| crystal | symmetry | system | functional | remark | theoretical E_gap [eV] | lab value |
|---|---|---|---|---|---|---|
| C18H8B2N4O4 | P-1, no. 2 | at 3 GPa | LDA | - | 0.3 | - |
| Cs4AsI | R-3m, no. 166 | - | HSE06 | - | 0.4 | - |
| K4IrS4 | C2/m, no. 12 | - | HSE06 | not the ground state; doubtful | 0.7 | - |
| RuPd3Ir2Si3 | Amm2, no. 38 | - | HSE12s+SOC | - | 0.0 | - |
| AgIrPt4Al8 | P2/m | - | HSE06 | - | 0.0 | - |
| fluorite-type PtSn2 | Fm-3m, no. 225 | -0.75% biaxial strain in the (111) plane | HISS+SOC | - | 0.0 | - |
| LaCu2Ga2 | P4/nmm, no. 129 | on the lattice of LaRh2Ga2 | r2SCAN | - | 0.0 | - |
| K2H4CoS2O10 | P-1, no. 2 | - | HSE06 | - | 4.9 | - |
| FeAsP | P2/m, no. 10 | on the lattice of RuAsP | SCAN+rVV10 | - | 0.4 | - |
| LaPtAsO | P4/nmm | - | HSE06 | - | 0.0 | - |
| Na4CdAs2 | R-3m, no. 166 | +2.4% biaxial strain in the (0001) plane | DD-RSH-CAM | - | 1.3 | - |
| B20 PtAl | P213 | +0.5% uniaxial strain along [110] | PBEsol | - | 0.0 | unstrained PtAl (P213): band gap 0 eV (a metal, no gap) |
| MgSe2 | Pnnm, no. 58 | - | PBEsol | - | 1.0 | - |
| PbCoS2 | P4/nmm, no. 129 | spins ferromagnetic | GAM | - | 0.0 | - |
| Cs2CdSi | Cmcm, no. 63 | - | r2SCAN | - | 0.3 | - |
| TaW2SnS8 | P3m1, no. 156 | +3% uniaxial strain along [11-20], other dimensions held | r²SCAN+D3(BJ) | - | 0.0 | - |
| MgPbP2 | I-42d, no. 122 | +2.4% uniaxial strain along [001], other dimensions held | HSE06 | - | 1.0 | - |
| Li2BaSiO4 | I-42m, no. 121 | -1% biaxial strain in the (100) plane | B3PW91 | - | 6.8 | - |
| YGa2AlN4 | I-4, no. 82 | - | SCAN | - | 2.5 | - |
| C12H16CdN2Se8 | C2/m, no. 12 | - | r²SCAN0 | - | 2.6 | - |
| PdSn6 | P4/mmm, no. 123 | - | LDA+SOC | - | 0.0 | - |
| Zr2CoAs2 | P63/mmc, no. 194 | - | PBEsol | - | 0.0 | - |
| ordered W0.5Mo0.5O3 | R3m, no. 160 | -1.5% biaxial strain in the (0001) plane | mTASK | - | 2.9 | - |
| La4Ti3O12 | R-3, no. 148 | at 3 GPa | HSE06 | - | 4.6 | La4Ti3O12 (R-3): optical gap 3.9 eV (at an unstated temperature, from a diffuse-reflectance Tauc plot, on a powder) |